Task: estimate the HSE12 result for RuIr3 (Pmmm).
Answer: density of states within about 0.2 eV of the Fermi energy 0.609 states/eV per atom and average band velocity magnitude at E_F 7.220 10⁵ m/s

Q: What does DD-RSH-CAM give for K2CdGeS4 (I-4) (fixed K2CdGeSe4 cell)?
A: The calculated band gap E_g is 3.89 eV.

Task: estimate the LAK result for Ti4GeC2P (P-6m2) (fixed Hf4GeC2P cell) (remark: doubtful: the average over energy may be far from the value at the Fermi level itself, and can even change the other way).
Answer: density of states within about 0.2 eV of the Fermi energy 0.412 states/eV per atom

Q: What does GGA-PBEsol give for hexagonal LiIO3 (P = 10 GPa)?
A: The cell volume per atom is 10.9 Å³ per atom.
Experimentally, LiIO3 (P63) at ambient pressure has a volume of 13.44 Å³/atom (diffraction).

Task: estimate the rVV10 result for Li2H6PtO6 (P-3).
Answer: lowest zone-centre optic mode frequency (negative when imaginary) 165.2 1/cm

Q: What does r²SCAN give for Y2ZnAl6 (C2/m)?
A: The electron-phonon coupling constant λ is 0.233 and the electron mean free path at 300 K is 13.85 nm.

Task: estimate the GGA-PBEsol result for BaZrO3 (I4/mcm) (shear strain of +4.5% between the [110] and [001] directions) (remark: without LO-TO splitting).
Answer: highest Γ-point phonon frequency 784 1/cm
Experimentally, unstrained BaZrO3 (cubic perovskite, Pm-3m) has a highest zone-centre phonon of 516 cm⁻¹ (single crystal, infrared reflectivity with Kramers-Kronig analysis).

Q: What does r²SCAN give for InGa3P4 (Amm2)?
A: The density is 4.306 g/cm^3, the average nearest-neighbor distance is 2.383 Å, the lattice constant a is 3.933 Å, the b lattice parameter is 7.878 Å, the length of lattice vector c is 11.15 Å and the average P-site bond length (4 nearest neighbors) is 2.413 Å.

Task: estimate the WC result for LuRhF6 (R-3).
Answer: cell volume per atom 14.9 Å³ per atom

Task: estimate the OFR2 result for Nb4TaTi3Si4 (C2/m).
Answer: density of states within about 0.4 eV of the Fermi energy 0.601 states/eV per atom

Q: What does SCAN0 give for CsNaLiTaS4 (I-4) (at 3 GPa)?
A: The calculated direct band gap is 4.603 eV.

Q: What does PET-OMat-S (machine-learned potential) give for YPdP (P63/mmc) (biaxial ε_∥ = +1%, (0001) plane)?
A: The strain energy is 2.892 meV atom⁻¹ and the direction-averaged in-plane stress σ_ip (positive for tension) is 2.421 GPa.